compound  space group  system  functional  remark  result  measured
Ga4In4S3Se5  Pm  -  PBE+D3(BJ)  -  reciprocal of the direction-averaged inverse hole effective mass 0.209 m_e  -
MoWO6  Pm  -  vdW-DF-C09  doubtful  reciprocal of the direction-averaged inverse hole effective mass 1.721 m_e  -
ZrSrO2  R3m  -  GGA-PBEsol  doubtful: the gap is so narrow that the bands may be inverted  reciprocal of the direction-averaged inverse hole effective mass 1.346 m_e  -
SnBiSbTe4  C2/m  sheet, 1 layer  GGA-PBE  -  reciprocal of the direction-averaged inverse hole effective mass 0.188 m_e  -
Mg3Cd5Hg2S2Se8  Pm  -  GGA-PBEsol  -  reciprocal of the direction-averaged inverse hole effective mass 0.174 m_e; alloy formation enthalpy from the R3m parent compounds Cd4HgSSe4 and Mg4HgSSe4 4.941 meV/atom  -
MgGeTi2O6  R3  -  LDA  -  reciprocal of the direction-averaged inverse hole effective mass 5.939 m_e; Hill-averaged shear modulus GH 53.04 GPa; VRH Young's modulus 143.7 GPa; maximum phonon frequency at Γ (simulation cell) 704.3 cm⁻¹  -
SnZrSrBaO6  I-4  -  r²SCAN  doubtful: two programs disagree under PBEsol  reciprocal of the direction-averaged inverse hole effective mass 1.889 m_e  -
Sn2Ge2Se2TeS  Pm  -  optB88-vdW  -  reciprocal of the direction-averaged inverse hole effective mass 0.315 m_e; maximum phonon frequency at Γ (simulation cell) 274.1 cm⁻¹; alloy formation enthalpy from the Pm parent compounds SnGeSeTe and SnGeSeS 23.33 meV/atom  -
2H-tungsten ditelluride  -  -  GGA-PBE  -  reciprocal of the direction-averaged inverse hole effective mass 0.475 m_e  -
As3N5  Imm2  -  GLLB-SC  -  reciprocal of the direction-averaged inverse hole effective mass 1.600 m_e  -
ZnCdSiO4  Imma  -  GGA-PBEsol  -  reciprocal of the direction-averaged inverse hole effective mass 1.023 m_e  -
MgPb3I8  P2/m  -  PBEsol+D3  -  reciprocal of the direction-averaged inverse hole effective mass 1.040 m_e  -
In2AlSc3N6  Cm  -  r²SCAN  doubtful  reciprocal of the direction-averaged inverse hole effective mass 0.645 m_e  -
HgMg5Cd6S6Te6  P31m  -  r²SCAN  -  reciprocal of the direction-averaged inverse hole effective mass 0.366 m_e; alloy formation enthalpy from the P3m1 parent compounds CdHgSTe and CdMgSTe 14.59 meV/atom  -
ZnCdMgS3  C2221  -  LDA  -  reciprocal of the direction-averaged inverse hole effective mass 0.425 m_e; alloy formation enthalpy from the I-4m2 parent compounds Cd2ZnS3 and Mg2ZnS3 -2.778 meV/atom  -
SnZnMgGeO6  R3  -  r²SCAN  -  reciprocal of the direction-averaged inverse hole effective mass 2.267 m_e  -
Sn2Si2SO7  Cm  -  LDA  -  reciprocal of the direction-averaged inverse hole effective mass 0.857 m_e  -
chalcopyrite SnBeP2  -  -  r2SCAN+D3(BJ)  -  reciprocal of the direction-averaged inverse hole effective mass 0.244 m_e; Hill-averaged shear modulus GH 56.16 GPa; VRH Young's modulus 137.0 GPa; C11 135.9 GPa; C12 55.74 GPa; C13 53.72 GPa  -
α-quartz silica  P3221  -  LDA  doubtful  reciprocal of the direction-averaged inverse hole effective mass 3.276 m_e  -
ZnSiO3  C2/m  -  GGA-PBE  doubtful  reciprocal of the direction-averaged inverse hole effective mass 1.547 m_e  -
orthorhombic germanium monosulfide  -  nanosheet, 1 layer thick  rev-vdW-DF2  doubtful  reciprocal of the direction-averaged inverse hole effective mass 0.757 m_e  -
BaSrInTaO6  I4/mmm  -  GGA-PBE  doubtful  reciprocal of the direction-averaged inverse hole effective mass 0.662 m_e  -
Pb4GeSeTe4  R3m  -  GGA-PBEsol  -  reciprocal of the direction-averaged inverse hole effective mass 0.207 m_e  -
2H-WS2  P63/mmc  -  LDA (VWN)  -  reciprocal of the direction-averaged inverse hole effective mass 0.684 m_e  WS2 (single layer, P63/mmc): hole mass = 0.4 m_e (monolayer, film, 110 K, ARPES)